DFT (PBE) run on KAg2PS4 in I-42m finished: cell volume per atom = 23 Å3/atom; vs experimental value: volume 22.56 Å³/atom (diffraction)
HSEsol run on defect chalcopyrite CdGa2Se4 in I-4 finished: cell volume per atom = 25 Å3/atom; vs experimental value: volume 25.28 Å³/atom (diffraction)
r2SCAN meta-GGA run on SnLi in No. 171 finished: calculated VBM–CBM gap = 0.0 eV; vs experimental value: SnLi (P2/m): band gap 0 eV (metallic, no gap)
r2SCAN meta-GGA run on TiAl2MgN4 in No. 164 finished: shear elastic modulus = 122 GPa, elastic modulus (E) = 305 GPa
r2SCAN meta-GGA run on Fe3Cr3S8 in R-3m finished: formation energy = -0.8 eV/atom
r2SCANh run on Zn2P2Se6 (zinc phosphorus triselenide) in No. 148 finished: magnetic moment per atom = 0.0 Bohr magnetons per atom
r2SCAN meta-GGA run on BeYbSi in No. 194 finished: formation energy = -0.5 eV/atom
HSE06 hybrid DFT run on ZnLiAsO3 in No. 2 finished: calculated Eg^dir = 4.82 eV
r2SCAN meta-GGA run on GaZnBa in No. 51 finished: formation energy = -0.4 eV/atom
r2SCAN meta-GGA run on Ba2MnWO6 (barium manganese tungstate) in No. 166 finished: site magnetic moment (max.) = 4.15 μB, μ0M = 0.00 T, magnetic energy difference ΔE = E_other − EFM (lowest-energy other order) = -20 meV per magnetic atom; vs experimental value: Ba2MnWO6 (Fm-3m): ordered moment 4.5 μB (for Mn, give or take 0.1, at 2 K, by neutron diffraction, on a powder)
r2SCAN meta-GGA run on Zr4Sb2H in No. 107 finished: formation energy = -0.8 eV/atom
r2SCAN+rVV10 run on HfTeS in P3m1 finished: density = 7.05 g/cm^3, E_compound − E_competing phases = 20 meV per atom, atomisation energy per atom = 5.46 eV/atom